Computed values

compound, space group, case, theory, remark, calculated smallest direct gap [eV], experiment
rhombohedral ordered Mg0.5Cd0.5S(11-20), "R3m, no. 160", 6.1 Å slab, HSE06@PBE, -, 3.364, -
wurtzite LiBr, "P63mc, no. 186", -, GGA-PBE, -, 4.969, "LiBr (NaCl structure, Fm-3m): band gap 7.6 eV"
BN, F-43m, -, RPBE, -, 8.905, "BN (hexagonal (h-BN), P63/mmc): smallest direct gap 6.45 eV (film, doped, 300 K, photocurrent excitation spectroscopy)"
orthorhombic InGa2As3(100), "Imm2, no. 44", 8.2 Å slab, HSEsol, -, 1.744, -
cubic SnS2, "Fd-3m, no. 227", -, PBE0@PBE, -, 2.842, "SnS2 (CdI2 type (C6), P-3m1): smallest direct gap 2.88 eV (direct transition, optical absorption)"
rhombohedral Cd2Hg2SeTe3(11-20), "R3m, no. 160", 11.6 Å slab, RPBE, -, 0.710, -
cubic ordered Sn0.5Ge0.5(110), "F-43m, no. 216", "10.8 Å slab, dangling bonds saturated with H", r²SCAN, -, 0.835, -
trigonal AlBNP(11-20), "P3m1, no. 156", 7.9 Å slab, HSE06@PBE, -, 2.453, -
rhombohedral ordered Mg0.4Zn0.6Te(010), "R3m, no. 160", 4.4 Å slab, HSE06+D3(BJ)-ATM, -, 3.459, -
tetragonal LaVO4(110), -, 5.3 Å slab, HSE06, -, 4.840, -
monoclinic Ga2Al3NP4(010), "Cm, no. 8", 7.4 Å slab, HSE06@PBE, -, 2.337, -
trigonal ordered PbS0.5Se0.5(11-20), "P3m1, no. 156", 6.3 Å slab, HSE06, -, 1.029, "bulk PbS0.5Se0.5 (alloy, Fm-3m): band gap 0.33 eV (300 K)"
GeSSe, P3m1, "sheet, 1 layer", HSE06, -, 1.438, -
monoclinic InSb3Se3Te3, "Pm, no. 6", "two-dimensional crystal, 1-layer-thick film", r2SCAN+rVV10, -, 0.939, -
naquite (FeSi), -, -, LDA, doubtful: the gap is so narrow that the bands may be crossed or inverted, 0.144, "smallest direct gap 0.07 eV (cubic FeSi (B20), single crystal, 7 K, spectroscopic ellipsometry)"
rutile TiO2(110), "P42/mnm, no. 136", 9.7 Å slab, HSE03, -, 2.643, "bulk TiO2 (rutile, P42/mnm): smallest direct gap 3.2 eV"
CdI2-type MgBr2, "P-3m1, no. 164", "two-dimensional crystal, 1-layer-thick film", PBEsol+D3(BJ), -, 5.239, bulk MgBr2 (P-3m1): band gap 8.2 eV
orthorhombic ordered Sc0.5Ga0.5N, "Pmmn, no. 59", -, GGA-PBE, -, 1.514, -
tetragonal Na3AsS4, "P-421c, no. 114", -, HSE06@PBE, -, 2.536, -
SnGe2O6, C2/c, "(001) surface, 5.3 Å film", r²SCAN, -, 1.929, -
hexagonal ScIn2GaO6(11-20), "P-6m2, no. 187", 3.4 Å slab, GGA-PBE, -, 2.062, -
wurtzite BeSe(11-20), "P63mc, no. 186", 7.3 Å slab, HSE03, -, 3.939, "bulk BeSe (zincblende, F-43m): smallest direct gap 5.5 eV (direct gap at zone centre)"
ZB InP(110), -, 12.5 Å slab, HSE06@PBE, -, 1.775, "bulk InP (sphalerite, F-43m): band gap 1.35 eV (at Γ)"
tetragonal CuTlSe2(110), "I-42d, no. 122", 4.1 Å slab, LDA, -, 0.329, -